We ran PBEsol on HSE06 bands+SOC on zinc-blende SiGe (F-43m) (+1% uniaxial strain along [110]) and found that its 300 K electron mobility averaged over x, y and z is 1260 cm²/(V s), its electron mobility μ$_e$ in the loading direction at T = 300 K is 2041 cm²/(V s), its μ$_n$ (⊥ stress, avg., 300 K) is 869.6 cm²/(V s), its one-third of the trace of the hole mobility tensor at 300 K is 2432 cm²/(V s), its longitudinal hole mobility μ$_h$ (along the stress, T = 300 K) is 1307 cm²/(V s) and its 300 K mobility of holes averaged over directions perpendicular to the stress is 2995 cm²/(V s).

When rhombohedral MgZnO$_2$ (No. 166) is calculated with PBEsol on HSE06 bands+SOC, the 300 K electron mobility averaged over x, y and z is 229.3 cm²/(V s), the in-plane (basal) electron mobility at 300 K is 217.2 cm²/(V s) and the c-axis electron mobility at 300 K is 253.5 cm²/(V s).

We ran PBEsol on HSE06 bands+SOC on rutile SnO2 (P42/mnm) (-1% uniaxial strain along [001]) and found that its 300 K electron mobility averaged over x, y and z is 356.8 cm²/(V s), its electron mobility μ$_e$ in the loading direction at T = 300 K is 457.4 cm²/(V s) and its μ$_n$ (⊥ stress, avg., 300 K) is 306.6 cm²/(V s). In experiments on SnO2 (P42/mnm), the electron mobility is 260 cm²/(V s) (single crystal, undoped).

When trigonal Sc$_2$AlN$_3$ (No. 164) (-1.5% biaxial strain in the (0001) plane) is calculated with PBEsol on HSE06 bands+SOC, the 300 K electron mobility averaged over x, y and z is 737.7 cm²/(V s), the average in-plane electron mobility at 300 K (strain plane) is 752.3 cm²/(V s), the cross-plane electron mobility (normal to the strained plane, 300 K) is 708.4 cm²/(V s), the one-third of the trace of the hole mobility tensor at 300 K is 416.0 cm²/(V s), the 300 K average hole mobility in the plane of the applied strain is 282.7 cm²/(V s) and the μ$_h$,⊥ (⊥ to strained plane, T = 300 K) is 682.6 cm²/(V s).

When tetragonal In$_2$GaAlN$_4$ (No. 111) (-1% biaxial strain in the (001) plane) is calculated with PBEsol on HSE06 bands+SOC, the 300 K electron mobility averaged over x, y and z is 1421 cm²/(V s), the average in-plane electron mobility at 300 K (strain plane) is 1448 cm²/(V s), the cross-plane electron mobility (normal to the strained plane, 300 K) is 1368 cm²/(V s), the one-third of the trace of the hole mobility tensor at 300 K is 63.29 cm²/(V s), the 300 K average hole mobility in the plane of the applied strain is 65.81 cm²/(V s) and the μ$_h$,⊥ (⊥ to strained plane, T = 300 K) is 58.27 cm²/(V s).

When tetragonal GaAl$_2$As$_3$ (No. 119) (-1% uniaxial strain along [001]) is calculated with PBEsol on HSE06 bands+SOC, the 300 K electron mobility averaged over x, y and z is 440.4 cm²/(V s), the electron mobility μ$_e$ in the loading direction at T = 300 K is 210.4 cm²/(V s), the μ$_n$ (⊥ stress, avg., 300 K) is 555.4 cm²/(V s), the one-third of the trace of the hole mobility tensor at 300 K is 284.1 cm²/(V s), the longitudinal hole mobility μ$_h$ (along the stress, T = 300 K) is 332.5 cm²/(V s) and the 300 K mobility of holes averaged over directions perpendicular to the stress is 259.9 cm²/(V s).

When TiSiC2 (P63mc) is calculated with PBEsol on HSE06 bands+SOC, the 300 K electron mobility averaged over x, y and z is 349.1 cm²/(V s), the in-plane (basal) electron mobility at 300 K is 522.3 cm²/(V s) and the c-axis electron mobility at 300 K is 2.566 cm²/(V s).

When tetragonal GeSiC$_2$ (No. 115) is calculated with PBEsol on HSE06 bands+SOC (remark: doubtful), the 300 K electron mobility averaged over x, y and z is 1397 cm²/(V s), the in-plane (basal) electron mobility at 300 K is 1051 cm²/(V s), the average in-plane electron mobility at 300 K (strain plane) is 1051 cm²/(V s), the one-third of the trace of the hole mobility tensor at 300 K is 399.1 cm²/(V s), the μ$_h$,ab (300 K) is 401.8 cm²/(V s) and the hole mobility along the c axis at 300 K is 393.7 cm²/(V s).

When trigonal Ge$_2$Si (No. 164) is calculated with PBEsol on HSE06 bands+SOC, the 300 K electron mobility averaged over x, y and z is 900.2 cm²/(V s), the in-plane (basal) electron mobility at 300 K is 937.3 cm²/(V s), the c-axis electron mobility at 300 K is 826.2 cm²/(V s), the one-third of the trace of the hole mobility tensor at 300 K is 3954 cm²/(V s), the μ$_h$,ab (300 K) is 5376 cm²/(V s) and the hole mobility along the c axis at 300 K is 1109 cm²/(V s).

We ran PBEsol on HSE06 bands+SOC on Mg2Si (Fm-3m) (-2% biaxial strain in the (111) plane) and found that its 300 K electron mobility averaged over x, y and z is 577.6 cm²/(V s), its average in-plane electron mobility at 300 K (strain plane) is 476.9 cm²/(V s), its cross-plane electron mobility (normal to the strained plane, 300 K) is 778.9 cm²/(V s), its one-third of the trace of the hole mobility tensor at 300 K is 220.7 cm²/(V s), its 300 K average hole mobility in the plane of the applied strain is 292.5 cm²/(V s) and its μ$_h$,⊥ (⊥ to strained plane, T = 300 K) is 76.99 cm²/(V s). As measured, unstrained Mg2Si (Fm-3m) has an electron mobility of 400 cm²/(V s) (298 K). As measured, unstrained Mg2Si (antifluorite, Fm-3m) has a hole mobility of 70 cm²/(V s) (298 K).

When cubic zinc telluride (+1.2% uniaxial strain along [001]) is calculated with PBEsol on HSE06 bands+SOC, the 300 K electron mobility averaged over x, y and z is 1229 cm²/(V s), the electron mobility μ$_e$ in the loading direction at T = 300 K is 1225 cm²/(V s), the μ$_n$ (⊥ stress, avg., 300 K) is 1231 cm²/(V s), the one-third of the trace of the hole mobility tensor at 300 K is 151.0 cm²/(V s), the longitudinal hole mobility μ$_h$ (along the stress, T = 300 K) is 134.6 cm²/(V s) and the 300 K mobility of holes averaged over directions perpendicular to the stress is 159.2 cm²/(V s). In experiments on unstrained ZnTe (F-43m), the electron mobility is 0.033 m²/(V s) (298 K). In experiments on unstrained ZnTe (zinc blende, F-43m), the hole mobility is 100 cm²/(V s) (approximate).

When orthorhombic InAlPAs (No. 25) (-1.2% biaxial strain in the (010) plane) is calculated with PBEsol on HSE06 bands+SOC, the 300 K electron mobility averaged over x, y and z is 417.1 cm²/(V s), the average in-plane electron mobility at 300 K (strain plane) is 464.5 cm²/(V s), the cross-plane electron mobility (normal to the strained plane, 300 K) is 322.5 cm²/(V s), the one-third of the trace of the hole mobility tensor at 300 K is 308.4 cm²/(V s), the 300 K average hole mobility in the plane of the applied strain is 433.3 cm²/(V s) and the μ$_h$,⊥ (⊥ to strained plane, T = 300 K) is 58.58 cm²/(V s).

We ran PBEsol on HSE06 bands+SOC on 4H-SnS2 (P63mc) (at 4.5 GPa) and found that its 300 K electron mobility averaged over x, y and z is 172.7 cm²/(V s), its in-plane (basal) electron mobility at 300 K is 162.7 cm²/(V s), its c-axis electron mobility at 300 K is 192.8 cm²/(V s), its one-third of the trace of the hole mobility tensor at 300 K is 27.69 cm²/(V s), its μ$_h$,ab (300 K) is 7.114 cm²/(V s) and its hole mobility along the c axis at 300 K is 68.85 cm²/(V s). Experiment gives SnS2 (P-3m1) an electron mobility of 46 cm²/(V s) (single crystal, 298 K, n-type, vapor transport, annealed 500 C in sulfur). Experiment gives SnS2 (P-3m1) at ambient pressure an electron mobility of 50 cm²/(V s) (single crystal).

We ran PBEsol on HSE06 bands+SOC on CaInGeH (P3m1) (remark: doubtful) and found that its 300 K electron mobility averaged over x, y and z is 170.2 cm²/(V s), its in-plane (basal) electron mobility at 300 K is 220.1 cm²/(V s), its c-axis electron mobility at 300 K is 70.33 cm²/(V s), its one-third of the trace of the hole mobility tensor at 300 K is 273.1 cm²/(V s), its μ$_h$,ab (300 K) is 360.4 cm²/(V s) and its hole mobility along the c axis at 300 K is 98.43 cm²/(V s).

We ran PBEsol on HSE06 bands+SOC on orthorhombic GaAlN$_2$ (No. 26) (-2% biaxial strain in the (001) plane) and found that its 300 K electron mobility averaged over x, y and z is 924.5 cm²/(V s), its average in-plane electron mobility at 300 K (strain plane) is 939.2 cm²/(V s), its cross-plane electron mobility (normal to the strained plane, 300 K) is 895.2 cm²/(V s), its one-third of the trace of the hole mobility tensor at 300 K is 49.33 cm²/(V s), its 300 K average hole mobility in the plane of the applied strain is 61.26 cm²/(V s) and its μ$_h$,⊥ (⊥ to strained plane, T = 300 K) is 25.48 cm²/(V s). In the lab, Al0.5Ga0.5N (alloy, P63mc) shows an electron mobility of 33.6 cm²/(V s) (film, doped, 1.4e+18 carriers per cm³, 295 K, Hall mobility, van der Pauw Hall effect). In the lab, Al0.5Ga0.5N (alloy, wurtzite, P63mc) shows a hole mobility of 2.7 cm²/(V s) (film, 2.2e+17 carriers per cm³, p-type, Mg-doped, on AlN/sapphire template).

We ran PBEsol on HSE06 bands+SOC on tetragonal Cd$_2$SeTe (No. 115) (-2.25% uniaxial strain along [001]) and found that its 300 K electron mobility averaged over x, y and z is 967.6 cm²/(V s), its electron mobility μ$_e$ in the loading direction at T = 300 K is 987.0 cm²/(V s), its μ$_n$ (⊥ stress, avg., 300 K) is 957.9 cm²/(V s), its one-third of the trace of the hole mobility tensor at 300 K is 63.05 cm²/(V s), its longitudinal hole mobility μ$_h$ (along the stress, T = 300 K) is 58.60 cm²/(V s) and its 300 K mobility of holes averaged over directions perpendicular to the stress is 65.27 cm²/(V s).

We ran PBEsol on HSE06 bands+SOC on InGaS2 (R3m) and found that its 300 K electron mobility averaged over x, y and z is 518.6 cm²/(V s), its in-plane (basal) electron mobility at 300 K is 511.0 cm²/(V s), its c-axis electron mobility at 300 K is 533.8 cm²/(V s), its average in-plane electron mobility at 300 K (strain plane) is 511.0 cm²/(V s), its cross-plane electron mobility (normal to the strained plane, 300 K) is 533.8 cm²/(V s) and its one-third of the trace of the hole mobility tensor at 300 K is 65.12 cm²/(V s).

When cubic indium mononitride (-1.2% uniaxial strain along [111]) is calculated with PBEsol on HSE06 bands+SOC, the 300 K electron mobility averaged over x, y and z is 11200 cm²/(V s), the electron mobility μ$_e$ in the loading direction at T = 300 K is 11500 cm²/(V s) and the μ$_n$ (⊥ stress, avg., 300 K) is 11050 cm²/(V s). Measurements on unstrained InN (zincblende, F-43m) find an electron mobility of 220 cm²/(V s) (300 K).

When hexagonal Mg$_3$ZnO$_4$ (No. 187) is calculated with PBEsol on HSE06 bands+SOC, the 300 K electron mobility averaged over x, y and z is 217.1 cm²/(V s), the in-plane (basal) electron mobility at 300 K is 229.7 cm²/(V s) and the c-axis electron mobility at 300 K is 192.0 cm²/(V s).

When rhombohedral zirconium disulphide (No. 166) (+3% biaxial strain in the (0001) plane) is calculated with PBEsol on HSE06 bands+SOC, the 300 K electron mobility averaged over x, y and z is 39.36 cm²/(V s), the average in-plane electron mobility at 300 K (strain plane) is 43.72 cm²/(V s) and the cross-plane electron mobility (normal to the strained plane, 300 K) is 30.65 cm²/(V s). Measurements on ZrS2 (C6 (CdI2 type), P-3m1) find an electron mobility of 4.3 cm²/(V s) (single crystal, 1.1e+18 carriers per cm³, in the basal plane, 298 K, Hall mobility, n-type).

We ran PBEsol on HSE06 bands+SOC on zinc blende magnesium selenide (No. 216) (+2.4% biaxial strain in the (111) plane) and found that its 300 K electron mobility averaged over x, y and z is 300.4 cm²/(V s), its average in-plane electron mobility at 300 K (strain plane) is 307.5 cm²/(V s), its cross-plane electron mobility (normal to the strained plane, 300 K) is 286.2 cm²/(V s), its one-third of the trace of the hole mobility tensor at 300 K is 26.27 cm²/(V s), its 300 K average hole mobility in the plane of the applied strain is 13.35 cm²/(V s) and its μ$_h$,⊥ (⊥ to strained plane, T = 300 K) is 52.09 cm²/(V s).